CoNiAl₂ (#123) (at a pressure of 8 GPa) was studied in MEAM (force field) (remark: doubtful: it relaxed to a cell whose proportions differ from the given one's by over 8%), where its volume equals 11.3 Å³/atom. Within PBEsol, CoZnO2 (P3m1) (+1.2% biaxial strain in the (0001) plane) is found to have a volume of 11.6 Å³/atom. Within PBE, LaGaIn2O6 (R3) is found to have a bulk modulus of 133 GPa. rock salt NaCl was studied in PBEsol (remark: without LO-TO splitting), where its highest zone-center phonon frequency equals 167 cm-1. As measured, NaCl (Fm-3m) has a highest zone-centre phonon of 164 cm⁻¹ (film, far-infrared transmission). Within HSE06@PBE, Sr2SeSO2 (Cc) (remark: doubtful: the cells may differ in a second way, such as a distortion that only some of them made, so their differences needn't come from the stated change) is found to have a calculated band gap of 2.33 eV. BaSrCrO₃ (#44) (at a pressure of 3 GPa) was studied in PBEsol, where its density of states within about 0.2 eV of the Fermi level equals 0.301 states/eV per atom, its spin polarisation near the Fermi level equals 55.88 % and its largest spin moment on one atom equals 2.602 μB. Within r2SCAN, InZnSiN₃ (#9) ((001) in-plane biaxial strain of -1.2%) is found to have a volume of 11.7 Å³/atom. Within r2SCAN, platinum monosilicide (PtSi) (#186) is found to have a longitudinal speed of sound in a polycrystal of 3.676 km/s, a transverse speed of sound in a polycrystal of 1.070 km/s and an elastic Debye temperature of 135.7 K. Within PBE, Sc₂InAlN₄ (#12) (uniaxial strain ε = +1.6% along [100]) is found to have a lattice constant a of 10.52 Å, a lattice constant b of 3.177 Å, a lattice constant c of 5.508 Å, a density of 5.291 g/cm³, a mean distance to the nearest neighbour of 2.175 Å and a shortest distance from In to its first shell of neighbours of 2.259 Å. VFe₅O₈ (#12) was studied in PBE+U, where its lattice constant a equals 19.68 Å, its lattice constant b equals 6.196 Å, its lattice constant c equals 5.357 Å and its β of the conventional cell equals 100.6 °. ZnSnN2 (R3m) was studied in PET-MAD-S 1.6 (machine-learned potential), where its elastic constant C44 equals 52.41 GPa. Within rev-vdW-DF2, lonsdaleite (carbon) (#194) is found to have a volume of 5.7 Å³/atom. In the lab, it shows a volume of 5.66 Å³/atom (diffraction). VTaSi₄ (#38) was studied in PBE, where its formation energy equals -0.26 eV/atom. Within rVV10, Ge2As2Te5 (P-3m1) (+2.4% biaxial strain in the (0001) plane) is found to have an energy relative to the unstrained cell of 7.948 meV/atom and a mean in-plane stress, positive in tension of 1.779 GPa. Ba₂HfPbO₆ (#65) (lattice parameters set to Sr₂HfPbO₆ values) was studied in GW (G0W0@PBE), where its calculated band gap equals 1.41 eV. Within TASK, In₂AlAs₂Sb (#44) (uniaxial strain ε = -1% along [001]) is found to have a calculated smallest direct gap of 1.233 eV.